Calculations on the neutral C vacancy (next to 3 Nb and 3 W) in tantalum niobium tungsten carbide (TaNbW$_2$C$_4$) [#156] (32-atom cell, from the pure elements) with MACE-MPA-0 (machine-learned potential) yield a ΔE$_f$ of 0.28 eV.

Calculations on Rb$_2$CdICl$_3$ [#71] with PBE+D3(BJ) yield an effective mass of electrons of 0.48 m₀.

Calculations on Sc₈InGaAl₂N₁₂ [#2] with DFT-PBE yield a hole conductivity effective mass (directional harmonic mean) of 0.693 m₀, a shear modulus (VRH average) of 126.3 GPa, an E$_{Hill}$ of 313.2 GPa, a highest Γ-point phonon frequency of the simulation cell of 685.2 1/cm, an energy relative to the composition-weighted average of Sc$_4$InAlN$_6$ and Sc$_4$GaAlN$_6$ in their C2/m forms of 5.025 meV atom⁻¹ and a Poisson's ratio (Hill) of 0.240.

Calculations on titanium niobium nitride (Ti$_3$NbN$_4$) [#65] with vdW-DF-cx yield an electronic density of states near the Fermi level (within about 0.4 eV) of 0.434 states/eV per atom.

With PBE+D3(BJ), we obtain for neutral interstitial H in gray selenium (Se) (27-atom cell, from the pure elements) (remark: doubtful) a ΔE$_f$ of 0.77 eV.

Calculations on a sheet of InGaSSe [#160] (1 layer) with DFT-HSE06 yield an electron affinity (EA) of 4.11 eV.

With DFT-r2SCAN, we obtain for La on the Th site in thorium technetium silicide (ThTc$_2$Si$_2$) [#139] (under +1.6% of biaxial strain in the (001) plane (on the ordered crystal's own axes), 1 in 5) a substitutional energy of 0.41 eV.

Calculations on the (11-20) face of Sn$_2$GeSTe$_2$ [#156] (4.2 Å film) with DFT-PBE yield an ionisation energy of 4.72 eV.

With optB88-vdW, we obtain for the (010) face of GeSi$_2$N$_4$ [#11] (4.4 Å film) an ionisation energy of 6.03 eV.

With SevenNet-l3i5 (machine-learned potential), we obtain for indium gallium aluminum nitride (InGaAlN$_3$) [#4] (remark: without LO-TO splitting) a highest Γ-point phonon frequency of 671 1/cm.

With AM05, we obtain for SeS3 [Im-3m] (remark: doubtful: the cell and its end members may not have kept one structure) a ΔE$_{mix}$ vs. Pm-3m S and Pm-3m Se of 15.45 meV atom⁻¹.

With PET-OMat-S (machine-learned potential), we obtain for the (11-20) face of strontium cadmium tin hydride (SrCdSnH$_2$) [#156] (11.9 Å film) an E$_{surf}$ of 0.39 J m⁻².

Calculations on the (110) face of bcc Fe [#229] (10.0 Å film) with PW91 yield a magnetic moment per atom of 2.32 μB/atom.

Calculations on the (110) face of tungsten phosphide (WP) [#109] (5.7 Å film) with PET-OMat-S (machine-learned potential) yield an E$_{surf}$ of 1.91 J m⁻².

With DFT-PBEsol, we obtain for Ga$_2$AlPAs$_2$ [#119] a computed widest gap in the density of states around E$_F$ of 1.272 eV and a computed occupied-unoccupied gap of 1.272 eV.

Calculations on the (11-20) surface of CaZn2Sb2 [P-3m1] (8.8 Å film) with DFT-r2SCAN (remark: doubtful: it includes the strain energy of another functional's geometry) yield an E$_{surf}$ of 0.52 J m⁻².

With DFT-PBEsol, we obtain for the (001) face of manganese telluride (MnTe$_2$) [#205] (6.3 Å film) a maximum local spin moment of 3.083 μB.

Calculations on ordered Al$_{0.5}$Ga$_{0.5}$N [#156] with PBE+D3(BJ) (remark: doubtful: it includes the strain energy of another functional's geometry) yield an energy relative to the composition-weighted average of AlN and GaN in their P63mc forms of 9.191 meV atom⁻¹.

Calculations on indium aluminum gallium nitride (InAl$_4$GaN$_6$) [#8] with PET-MAD-S 1.6 (machine-learned potential) yield a compression modulus of 190 GPa.

Calculations on the (010) surface of FeB-type LaSi [Pnma] (7.9 Å film) with DFT-PBEsol yield an E$_{surf}$ of 1.03 J m⁻².

Calculations on lanthanum nickel germanide (LaNi$_2$Ge$_2$) [#139] with DFT (LDA) yield an electronic density of states near the Fermi level (within about 0.2 eV) of 0.795 states/eV per atom.

With RPBE, we obtain for the (11-20) face of ordered Ga$_{0.5}$Al$_{0.5}$P [#160] (5.8 Å film) an ionisation energy of 5.42 eV.

As measured, BN (F-43m) has a volume of 5.91 Å³/atom (diffraction). Calculations on BN [Fmm2] with r2SCAN+rVV10 yield an atomic volume of 8.9 Å³ per atom.

Calculations on the (11-20) face of GeSiCSn [#160] (7.5 Å film) with BLYP (remark: doubtful: it includes the strain energy of another functional's geometry) yield an E$_{surf}$ of 0.82 J m⁻².

Calculations on strontium scandium zirconium oxide (SrSc$_2$ZrO$_6$) [#26] with DFT-PBEsol yield a length of lattice vector a of 8.067 Å, a length of lattice vector b of 5.332 Å and a c-axis length of 5.595 Å.

Calculations on Sb on the Sn site in alpha-SnO [#129] (1 in 16) with rev-vdW-DF2 yield an electronic density of states near the Fermi level (within about 0.4 eV) of 0.083 states/eV per atom.

Calculations on Ge on the Sb site (next to 1 B and 3 Ga) in GaBSb$_2$ [#160] (12.5% Ge) with DFT-PBE (remark: doubtful) yield an electronic density of states near the Fermi level (within about 0.4 eV) of 0.128 states/eV per atom.

Calculations on a sheet of In$_3$Te$_2$S with DFT-PBEsol (remark: doubtful) yield an electron affinity (EA) of 4.40 eV.

When MnPt3 (Pm-3m) is measured, the ordered moment is 3.6 μB (Cu3Au type, for Mn, 77 K, atomically ordered). Calculations on L12 MnPt$_3$ with r2SCAN+rVV10 yield an electronic density of states near the Fermi level (within about 0.2 eV) of 0.674 states/eV per atom, an average v$_F$ of 4.938 10⁵ m/s, a degree of spin polarisation around E$_F$ of 23.28 % and a maximum local spin moment of 4.016 μB.

With DFT-r2SCAN, we obtain for the neutral Ni vacancy (6-fold site) in intermetallic TiNi$_5$ [#216] (24-atom cell) (remark: doubtful) an electronic density of states near the Fermi level (within about 0.4 eV) of 1.118 states/eV per atom.

Calculations on a sheet of Bi6Te6Se2S with DFT-PBEsol yield an avg. NN distance r$_{NN}$ of 3.024 Å, a thickness between the outermost atoms of 7.139 Å, a length of lattice vector a of 7.360 Å, a mean interatomic distance between selenium and its 6 nearest neighbouring atoms of 3.058 Å and a mean interatomic distance between sulfur and its 6 nearest neighbouring atoms of 3.014 Å.

Experimentally, undoped AlN (wurtzite, P63mc) has a band gap of 6.28 eV (300 K). Calculations on neutral interstitial O in rock-salt AlN (32-atom cell) with DFT-HSE06 yield a computed widest gap in the density of states around E$_F$ of 5.815 eV and a computed occupied-unoccupied gap of 5.815 eV.